Q: What does PBEsol give for CoGe2V5 (space group P-4m2) (cell parameters taken from V5CoSi2)?
A: The density of states within about 0.2 eV of the Fermi level is 0.755 states/eV per atom.

When unstrained AgAlO2 (P63/mmc) is measured, the volume is 11.09 Å³/atom (diffraction).
Q: What does HSE06 give for 2H-AgAlO2 (+2.4% isotropic strain within the (11-20) plane)?
A: The volume is 11.4 Å³ per atom.

Task: estimate the PBEsol result for HgSeTeZn (space group Pmn21) (uniaxially strained by +0.5% along [100]).
Answer: density of states within about 0.2 eV of the Fermi level 0.020 states/eV per atom, energy relative to the unstrained cell 0.090 meV/atom and uniaxial stress, positive in tension 0.243 GPa

In the lab, Fe (Im-3m) shows a volume of 11.70 Å³/atom (8 K, diffraction).
Q: What does OFR2 give for Fe (space group R-3m)?
A: The volume is 9.8 Å³ per atom.

Q: What does PBEsol give for Al3Co4Ti (space group I4/mmm) (9 GPa)?
A: The density of states within about 0.2 eV of the Fermi level is 0.703 states/eV per atom, the spin polarisation near the Fermi level is 23.98 % and the largest spin moment on one atom is 0.157 μB.

Task: estimate the PET-OMat-S (machine-learned potential) result for BiCl6Cs (space group R-3m).
Answer: formation energy -1.14 eV per atom

Task: estimate the LAK result for InGeO3 (space group P-31m).
Answer: volume 15.0 Å³ per atom

Task: estimate the MACE-MPA-0 (machine-learned potential) result for AlCu2Se4Tl (space group Aem2).
Answer: transverse speed of sound in a polycrystal 1.712 km/s and elastic Debye temperature 197.3 K

Task: estimate the r2SCAN result for Y2IrPd3 (space group R-3m).
Answer: lattice constant a 5.333 Å, lattice constant c 13.43 Å, density 10.38 g/cm³ and mean distance to the nearest neighbour 2.828 Å

Task: estimate the AK13 result for CsNa2NbSe4 (space group I-42m).
Answer: mean electron effective mass 1.65 electron masses

Task: estimate the r2SCAN+D3(BJ) result for F3PS (space group Pmn21) (4 GPa).
Answer: volume 14.6 Å³ per atom

Task: estimate the r2SCAN result for Ag2Al6MoNi (space group Amm2) (9 GPa).
Answer: lattice constant a 4.378 Å, lattice constant b 4.352 Å, lattice constant c 14.70 Å, density 6.311 g/cm³, mean distance to the nearest neighbour 2.549 Å and shortest distance from Ni to its first shell of neighbours 2.428 Å